[GGA-PBEsol] copper molybdate-III(010), film thickness 4.8 Å (remark: not the ground state; doubtful: two programs disagree under PBEsol): maximum atom-resolved spin moment = 0.000 μ_B
[mBEEF] stannite-type CuInMn2Se4: maximum atom-resolved spin moment = 4.369 μ_B
[HSE] rhombohedral FeLa2O6Zn in R-3: maximum atom-resolved spin moment = 3.707 μ_B
[HSE] double perovskite CuO6OsSr2(100), film thickness 5.3 Å: maximum atom-resolved spin moment = 0.449 μ_B
[r²SCAN] USiO4 in I41/a: maximum atom-resolved spin moment = 1.986 μ_B
[HISS] monoclinic NiO4V in C2/m: maximum atom-resolved spin moment = 0.916 μ_B
[r²SCAN] rhombohedral Ir2K3O6 in R-3, neutral Ir monovacancy (V_Ir) (site 1 of 3), 44-atom supercell (remark: doubtful: differences from other cells or methods may come from unequal k-meshes, smearings or other settings): maximum atom-resolved spin moment = 1.029 μ_B
[r2SCAN+rVV10] triclinic F6MnSn in P-1 (remark: doubtful: it relaxed to a cell whose proportions differ from the given one's by over 8%): maximum atom-resolved spin moment = 4.420 μ_B
[r²SCAN] tetragonal EuGeLi2S4 in I-42m: maximum atom-resolved spin moment = 6.911 μ_B
[rev-vdW-DF2] rhombohedral F8MgNi3 in R-3m: maximum atom-resolved spin moment = 1.666 μ_B
[HISS] MnHfF6 in R-3: maximum atom-resolved spin moment = 4.490 μ_B
[r2SCAN+rVV10] rhombohedral Cr2NiO6Ti in R3: maximum atom-resolved spin moment = 2.581 μ_B
[r2SCAN+rVV10] cubic CrCs2F6(110) in Fm-3m, film thickness 12.6 Å: maximum atom-resolved spin moment = 1.710 μ_B
[PBE0] rhombohedral F3O3Rb3W in R3, N dopant on an O site (N_O), site fraction 1/9 (remark: doubtful: differences from other cells or methods may come from unequal k-meshes, smearings or other settings): maximum atom-resolved spin moment = 0.622 μ_B
[HSE] hexagonal GeNi7 in P-6m2: maximum atom-resolved spin moment = 0.972 μ_B
[HSE] tetragonal GeSbV(100) in P4/nmm, film thickness 3.6 Å: maximum atom-resolved spin moment = 2.133 μ_B
[r²SCAN] double perovskite strontium copper tungstate: maximum atom-resolved spin moment = 0.708 μ_B [observed: ordered moment = 0.57 μB (for Cu, 3 K, high-flux neutron powder diffraction)]
[r²SCAN] La4Ce2CoSn2 in Amm2: maximum atom-resolved spin moment = 0.859 μ_B
[HSE06+D3(BJ)] trigonal CoMn2O6 in P-31m (remark: doubtful): maximum atom-resolved spin moment = 2.998 μ_B
[r2SCAN+rVV10] trigonal F6Mn2Sr(10-11) in P-31m, film thickness 7.0 Å (remark: doubtful: the result may have an error that comes from the set-up or the analysis): maximum atom-resolved spin moment = 4.374 μ_B
[v2-sregTM] monoclinic cesium tetraiodomercurate in P21, neutral interstitial Cs (Cs_i), 28-atom supercell: maximum atom-resolved spin moment = 0.274 μ_B
[rVV10] trigonal Mo2S8TaV in P3m1, neutral Ta antisite on the Mo site (Ta_Mo) (site 2 of 2), 36-atom supercell: maximum atom-resolved spin moment = 0.831 μ_B
[rMS-RPBEl] rhombohedral Ba3NiO4 in R-3c: maximum atom-resolved spin moment = 1.341 μ_B
[r²SCAN] MgVO3 in Cmcm, Ni substituting for V, 16.7% Ni (remark: doubtful): maximum atom-resolved spin moment = 1.856 μ_B
[r2SCAN+rVV10] monoclinic cobalt chromate in C2/c, vanadium dopant on a Cr site, site fraction 1/6 (remark: doubtful: the result may owe much to the strain of another method's geometry): maximum atom-resolved spin moment = 2.632 μ_B
[r²SCAN] cubic GaIrRuV(110) in F-43m, film thickness 4.2 Å (remark: doubtful): maximum atom-resolved spin moment = 0.116 μ_B
[GGA-PBEsol] trigonal MnNi3Zn2(10-10) in P-3m1, film thickness 3.5 Å (remark: doubtful: the result may have an error that comes from the set-up or the analysis): maximum atom-resolved spin moment = 3.662 μ_B
[HSE] trigonal MnO6PbTe in P312 (remark: not the ground state): maximum atom-resolved spin moment = 2.750 μ_B
[r2SCAN+rVV10] Ti5Pt4NiGe5 in Cm, neutral Ti vacancy (site 1 of 5), 45-atom cell: maximum atom-resolved spin moment = 0.312 μ_B
[r2SCAN+rVV10] Ruddlesden-Popper Sr2TiO4 in I4/mmm, Mn substituting for Ti, 1 in 5 (remark: doubtful: differences from other cells or methods may come from unequal k-meshes, smearings or other settings): maximum atom-resolved spin moment = 2.575 μ_B
[GGA-PBEsol] tetragonal CrEuO4(110) in I41/amd, film thickness 10.3 Å: maximum atom-resolved spin moment = 6.439 μ_B
[r²SCAN] UNCl in P4/nmm: maximum atom-resolved spin moment = 1.994 μ_B